Simulation summary

With HISS, we obtain for CoNi (R-3m) a magnetic moment of 1.5 μB/atom. As measured, CoNi (alloy, Fm-3m) has a saturation moment per atom of 1.235 μB (magnetic induction). Calculations on MgSbO3 (R-3) (on the lattice of MgBiO3) with DFT-LDA yield a mean electronic relative permittivity of 5.595, a long-wavelength refractive index (mean over directions) of 2.365 and a birefringence (extraordinary less ordinary index) of -0.072. With SCAN+rVV10, we obtain for RbIrF6 (R-3m) (remark: doubtful) a formation energy of -2.1 eV/atom. Calculations on CaInLaGa (F-43m, No. 216) with r2SCAN meta-GGA yield a formation energy of -0.6 eV/atom.